Q: What does optB88-vdW give for Ga2AlP2As (P3m1)?
A: The directionally averaged hole effective mass (harmonic mean) is 0.225 m0.

Task: estimate the PBEsol result for TaSnS₂ (tantalum tin sulfide) (P6₃/mmc).
Answer: E_f -0.94 eV atom⁻¹

Task: estimate the HSE06 result for Ba2YTaO6 (Fm-3m) (at 2.5 GPa).
Answer: computed minimum direct band gap 5.017 eV
Experimentally, Ba2YTaO6 (Fm-3m) at ambient pressure has a band gap of 4.6 eV (powder, diffuse reflectance).

Task: estimate the PBE result for Ba₂ScNbO₆ (barium scandium niobium oxide) (P4/mmm).
Answer: ρ_calc 5.888 g/cc, mean nearest-neighbour distance 2.187 angstrom, lattice parameter along the a axis 4.140 angstrom, unit cell dimension c 8.368 angstrom and avg. NN distance at the Sc site (6 neighbors) 2.124 angstrom

Task: estimate the r²SCAN result for thorianite (O₂Th) (+1.8% [001]/[110] shear strain).
Answer: strain energy 1.114 meV per atom and shearing stress 1.365 GPa

Q: What does PBEsol give for Rb2N2O3Se2S (Pm) (+0.8% biaxial strain in the (001) plane)?
A: The distance from N to its farthest first-shell neighbor is 1.250 angstrom and the strain perpendicular to the (001) plane is -0.307 %.

Task: estimate the HSE06 result for CdS (cadmium sulfide) (P6₃mc).
Answer: computed minimum direct band gap 2.129 eV
In the lab, CdS (sphalerite, F-43m) shows a band gap of 2.4 eV.

Task: estimate the PBE result for AlH₂ScTe₂ (Pmm2).
Answer: near-Fermi-level density of states (DOS, window half-width ≈ 0.2 eV) 0.206 states/eV per atom

Task: estimate the MACE-MPA-0 (machine-learned potential) result for Sc₂InAlN₄ (scandium indium aluminum nitride) (P2/m) (remark: without LO-TO splitting).
Answer: ω_max(Γ) 612 cm^-1

Task: estimate the PBEsol result for TiZr₂O₆ (titanium zirconium oxide) (I4/mmm).
Answer: ρ_calc 5.855 g/cc, mean nearest-neighbour distance 2.145 angstrom, lattice parameter along the a axis 3.519 angstrom, unit cell dimension c 14.95 angstrom and avg. NN distance at the Ti site (8 neighbors) 2.122 angstrom

Q: What does GFN1-xTB (tight binding) give for h-BN (biaxially strained by +1.5% in the (0001) plane)?
A: The strain energy is 13.34 meV per atom and the half-trace of the in-plane stress tensor (compression negative) is 15.02 GPa.

Task: estimate the PBEsol result for IrCuAl intermetallic (P3m1) (cell parameters taken from CoCuAl).
Answer: near-Fermi-level density of states (DOS, window half-width ≈ 0.2 eV) 0.446 states/eV per atom and mean magnitude of the group velocity on the Fermi surface 5.640 10⁵ m/s

Q: What does PET-OMat-S (machine-learned potential) give for MgSe₃Te₃Zn₅ (P3m1)?
A: The bulk modulus K is 45 GPa.

Q: What does PBEsol give for AgH₂LiO₂ (Pm)?
A: The near-Fermi-level density of states (DOS, window half-width ≈ 0.2 eV) is 0.037 states/eV per atom.

Task: estimate the rev-vdW-DF2 result for TaWS₄ (tantalum tungsten sulfide) (P6̄m2).
Answer: ρ_calc 7.318 g/cc, mean nearest-neighbour distance 2.445 angstrom, lattice parameter along the a axis 3.244 angstrom, unit cell dimension c 12.27 angstrom and avg. NN distance at the S site (3 neighbors) 2.445 angstrom

Q: What does PET-MAD-S 1.6 (machine-learned potential) give for CsGeBrI2 (P4/mmm)?
A: The bulk modulus K is 21 GPa.

Task: estimate the LDA result for GaAl₄As₅ (gallium aluminum arsenide) (Imm2).
Answer: static dielectric constant κ 12.1

Q: What does PW91 give for TaNbCN (P3m1) (+2.4% uniaxial strain along [0001], other dimensions held)?
A: The near-Fermi-level density of states (DOS, window half-width ≈ 0.2 eV) is 0.541 states/eV per atom and the mean magnitude of the group velocity on the Fermi surface is 3.613 10⁵ m/s.

Q: What does r2SCAN+rVV10 give for AsBrMo (R3m) (1 GPa) (remark: without LO-TO splitting)?
A: The ω_max(Γ) is 317 cm^-1.

Q: What does PBEsol give for NbAg intermetallic (P4/mmm) (biaxially strained by +3% in the (001) plane)?
A: The lattice parameter along the a axis is 2.825 angstrom, the unit cell dimension c is 4.288 angstrom, the ρ_calc is 9.746 g/cc, the mean nearest-neighbour distance is 2.825 angstrom, the minimum first-shell distance around Ag is 2.825 angstrom and the distance from Ag to its farthest first-shell neighbor is 2.930 angstrom.

Task: estimate the PET-OMat-S (machine-learned potential) result for As₂CaO₆ (P3̄1m).
Answer: bulk modulus K 116 GPa

Task: estimate the r²SCAN result for K6ZnSe4 (P63mc) (at 1 GPa).
Answer: m_e* 0.33 m0

Q: What does PBE give for PbBi (P4/mmm)?
A: The near-Fermi-level density of states (DOS, window half-width ≈ 0.2 eV) is 0.539 states/eV per atom.

Q: What does PBE give for cubic SrSnO3 (Pm-3m)?
A: The m_e* is 0.19 m0.